Simulation summary

| crystal | space group | system | measured | theory | remark | result |
|---|---|---|---|---|---|---|
| AlB2N2P | Imm2 | - | - | GGA-PBE | - | density of states within about 0.4 eV of the Fermi energy 0.179 states/eV per atom |
| Cd5ZnP2BiAs | Amm2 | - | - | PBE+D3 | doubtful: it includes the strain energy of another functional's geometry | mixing energy relative to Cd5ZnP2As2 and Cd5ZnP2Bi2 in the Cmmm structure -9.760 meV atom⁻¹ |
| WPtS3Te | P3m1 | - | - | rev-vdW-DF2 | - | cell parameter a 3.384 Å; c-axis lattice parameter 12.35 Å |
| Al4Se3S | P3m1 | Sn incorporated on the Al sublattice (site 2 of 4), 1 in every 16 substituted | - | MACE-MPA-0+D3(BJ) (machine-learned potential) | - | substitution energy 0.58 eV |
| Hf2TiCN2 | P-3m1 | neutral Ti monovacancy, 24-atom host supercell | - | rSCAN | - | density of states within about 0.4 eV of the Fermi energy 0.191 states/eV per atom |
| WRuIr2O8 | Cmmm | neutral C interstitial, 24-atom cell | - | GGA-PBE | - | largest host-atom relaxation distance 0.870 Å |
| TlInP2S7 | C2 | neutral native S interstitial, 33-atom host supercell | - | BLYP | - | theoretical largest gap near E_F 1.773 eV; theoretical energy of the lowest unoccupied state relative to the highest occupied state 1.773 eV |
| Zr3Se4Te2 | P3m1 | neutral Se monovacancy (site 3 of 4), 36 atoms per supercell, pure elements as reference | - | DFT-LDA | doubtful: it includes the strain energy of another functional's geometry | formation energy 3.81 eV |
| In5GaTe4Se2 | - | ultrathin sheet | - | GGA-PBE | doubtful: it includes the strain energy of another functional's geometry | E_mix (reference: In5GaSe6 and In5GaTe6 sheets of the same type) 2.869 meV atom⁻¹ |
| gallium aluminum sulfide (GaAlS3) | C2/m | (100) slab, d_slab = 15.1 Å | - | GGA-PBE | - | nearest-neighbor distance averaged over all atoms 2.332 Å; vertical distance between the film's topmost and bottommost nuclei 13.04 Å; shortest interatomic distance d_min 2.279 Å |
| Sb2STe2 | R3m | ultrathin sheet, number of layers: 1 | - | PBE+D3 | doubtful | ionization potential 4.82 eV |
| Ge4Si | C2/m | - | Ge0.8Si0.2 (diamond, random alloy, Fd-3m): band gap 0.85 eV (300 K) | GGA-PBEsol | - | theoretical largest gap near E_F 0.310 eV; theoretical energy of the lowest unoccupied state relative to the highest occupied state 0.310 eV |